Task: estimate the the RPA on the spins' coupling (on r2SCAN+U's orbitals) result for GeMn3O6 [R3, No. 146].
Answer: RPA ferromagnetic stabilization energy -46 meV per magnetic atom

Task: estimate the r2SCAN meta-GGA result for Ba2O10Ru3 [C2/m, No. 12].
Answer: enthalpy of formation -1.67 eV per atom

Task: estimate the HSE06 hybrid DFT result for Cu4S3Br [Pmn21].
Answer: calculated band gap Eg 0.00 eV

Q: What does r2SCAN meta-GGA give for O4RuTa [I41md, No. 109]?
A: The enthalpy of formation is -2.22 eV per atom.

Q: What does r2SCAN+rVV10 give for CdTe2Zn [P-4m2, No. 115]?
A: The calculated density is 5.76 g cm⁻³ and the E_coh per atom is 2.52 eV per atom.

Task: estimate the r2SCAN meta-GGA result for chalcopyrite zinc germanium arsenide(100).
Answer: surface formation energy 0.80 J m-2

When NiNb2O6 (Pbcn) is measured, the volume is 11.16 Å³/atom (diffraction).
Task: estimate the r2SCAN meta-GGA result for nickel niobate [P42/mnm, No. 136].
Answer: mean atomic volume 11.3 Å^3/atom

Q: What does DFT (PBEsol) give for PrCo2In [Pmma] (remark: 4f levels left out)?
A: The calculated band gap Eg is 0.00 eV.